Computed values

We ran HSE on Te3S2O15 (P-1) and found that its calculated band gap is 2.04 eV.

We ran HSE on ZnIn2TiN4 (Pmn21) and found that its calculated band gap is 2.74 eV.

When cuprous tetrachloroaluminate (CuAlCl4) (P-42c) is calculated with HSE, the calculated band gap is 4.41 eV. Experiment gives CuAlCl4 (P-42c) an optical gap of 4.39 eV (powder, diffuse reflectance).

We ran DD-r2SCANH with spin-orbit coupling on ordered In0.5Ga0.5F2 (Pnma) and found that its calculated band gap is 3.87 eV.

We ran HSE on K2Mg5SnO8 (R-3m) and found that its calculated band gap is 4.21 eV.

We ran r²SCAN on KBaBi6 (Fm-3m) and found that its calculated band gap is 0.00 eV.

When CsRb3Cd4Cl12 (Pm) is calculated with HSE, the calculated band gap is 5.15 eV.

When Zn2Ga2S5 (P1) is calculated with HSEsol, the calculated band gap is 2.81 eV.

We ran HSE on BaMg2N2 (P-3m1) and found that its calculated band gap is 1.93 eV.

We ran HSE on CuHf3N3Se2 (R-3m) and found that its calculated band gap is 0.84 eV.

We ran HSE on Pr2Ti2O5S2 (I4/mmm) (remark: 4f levels left out) and found that its calculated band gap is 2.05 eV.

We ran r2SCAN+rVV10 on Cs2Ni3Ge5 (R-3m) and found that its calculated band gap is 0.00 eV.